Q: What does r2SCAN+D3(BJ)-ATM give for BiYNa2Te4 in P2/m?
A: The volume is 31.8 Å³ per atom.

As measured, unstrained PbO2 (P42/mnm) has a highest zone-centre phonon of 653 cm⁻¹ (Raman).
Q: What does CHGNet 0.3.0 (machine-learned potential) give for PbO2 in I4/m (-1.5% uniaxial strain along [110]) (remark: without LO-TO splitting)?
A: The highest zone-center phonon frequency is 555 cm⁻¹.

Task: estimate the HSE06 result for GaAg2LuS4 in I-4 (remark: without LO-TO splitting).
Answer: highest zone-center phonon frequency 352 cm⁻¹

Q: What does HSE06 give for ZnRb4As2 in R-3m?
A: The calculated band gap is 1.22 eV.

Q: What does PBEsol+D3 give for Br3F in Cmc21?
A: The hole mass (harmonic mean over directions) is 1.905 m_e.

Task: estimate the PBEsol result for ZnNi6Mo in P4/mmm (cell parameters taken from MoPd6Zn) (remark: without LO-TO splitting).
Answer: highest zone-center phonon frequency 186 cm⁻¹

Q: What does r2SCAN+D3(BJ)-ATM give for Rb2TlNO4 in Imm2?
A: The lowest optical phonon at the zone centre (negative if imaginary) is 24.69 cm⁻¹, the mean electronic relative permittivity is 3.450 and the long-wavelength refractive index (mean over directions) is 1.857.

Task: estimate the HSE06 result for Lu2Ac2Te3S3 in Cm.
Answer: mean distance from S to its 2 nearest neighbours 2.696 Å and mean distance from Te to its 2 nearest neighbours 3.031 Å

Q: What does PBEsol give for paratellurite (tellurium(IV) oxide) (-1.2% strain applied along the [100] axis)?
A: The energy relative to the unstrained cell is 0.173 meV/atom and the uniaxial stress, positive in tension is -0.310 GPa.

Q: What does SevenNet-l3i5+D3(BJ) (machine-learned potential) give for Zn3Hg2Se4Te in R3m ((0001) biaxial strain, ε = +1%)?
A: The volume is 26.8 Å³ per atom.

Task: estimate the LAK result for Zn4NiY in R3m (cell parameters taken from YPdZn4).
Answer: density of states within about 0.2 eV of the Fermi level 0.531 states/eV per atom

Q: What does r2SCAN+SOC give for NbW2MoSi8 in Cmmm?
A: The volume is 13.7 Å³ per atom.

Task: estimate the sX-LDA result for Ge5Si2C in Cmm2.
Answer: calculated band gap 0.00 eV

Task: estimate the r²SCAN result for RbK5P2 in P3m1 (+1.5% biaxial strain in the (0001) plane, other dimensions held).
Answer: energy relative to the unstrained cell 1.984 meV/atom and mean in-plane stress, positive in tension 0.570 GPa

Q: What does HSE06 give for SnPb3O6 in R-3 (+2% strain applied along the [11-20] axis)?
A: The calculated band gap is 1.63 eV.

Task: estimate the BLYP result for Rh2Ti in Cmmm ((001) biaxial strain, ε = -0.5%).
Answer: calculated band gap 0.00 eV

Task: estimate the PBEsol result for TlLaS2 in R3m.
Answer: volume 28.2 Å³ per atom

Q: What does r²SCAN give for NiCo3AgNb in R3m ((0001) biaxial strain, ε = +0.75%)?
A: The lattice constant a is 4.736 Å, the lattice constant c is 11.93 Å, the density is 9.377 g/cm³, the mean distance to the nearest neighbour is 2.497 Å, the shortest distance from Ni to its first shell of neighbours is 2.405 Å and the longest distance from Ni to its first shell of neighbours is 2.422 Å.

Q: What does rVV10 give for BiNO2F6 in Cmmm (at a pressure of 6 GPa) (remark: doubtful: it relaxed to a cell whose proportions differ from the given one's by over 8%)?
A: The volume is 12.1 Å³ per atom.

Task: estimate the r²SCAN result for Al2Na5 in R-3m.
Answer: density of states within about 0.2 eV of the Fermi level 0.456 states/eV per atom

Task: estimate the AM05 result for Mo2TiCN2 in P3m1.
Answer: net magnetic moment 0.00 μB per atom

Task: estimate the r²SCAN result for Al6Ru3Ti2Hf in Imm2.
Answer: calculated band gap 0.49 eV

Q: What does PBEsol+D3 give for BeMgGe2P4 in I-4?
A: The volume is 19.3 Å³ per atom.

Q: What does MS-B86bl give for KRbS in P42/mmc?
A: The hole mass (harmonic mean over directions) is 3.140 m_e.

Task: estimate the PBEsol on HSE06 bands+SOC result for antiperovskite Mg3NSb (at a pressure of 5 GPa).
Answer: electron mobility at 300 K (mean over directions) 452.8 cm²/(V s) and hole mobility at 300 K (mean over directions) 288.5 cm²/(V s)

Task: estimate the r²SCAN result for MoZn3O6 in R3.
Answer: static dielectric constant 27.1

Q: What does PET-OMat-S+D3(BJ) (machine-learned potential) give for HgCd3MgS5 in R3m?
A: The bulk modulus is 57 GPa.

Task: estimate the EAM (force field) result for CuAu I (-1.6% strain applied along the [001] axis).
Answer: lowest optical phonon at the zone centre (negative if imaginary) 143.9 cm⁻¹

Q: What does r²SCAN give for AlTlPAs in R3m?
A: The lattice constant a is 4.141 Å, the lattice constant c is 40.59 Å, the density is 5.576 g/cm³ and the mean distance to the nearest neighbour is 2.483 Å.

Task: estimate the LAK result for SnHgAg2S4 in I-42m (remark: doubtful: it includes the strain energy of another functional's geometry).
Answer: formation energy -0.35 eV per atom

Q: What does LDA give for half-Heusler LiMgP in F-43m?
A: The volume is 17.2 Å³ per atom.

Task: estimate the MN15-L result for K2RbOCl in P4/mbm.
Answer: reflectance at 589 nm 7.054 %, refractive index at 589 nm 1.691, extinction coefficient at 589 nm 0.189, refractive index at 193 nm 1.741 and extinction coefficient at 193 nm 0.524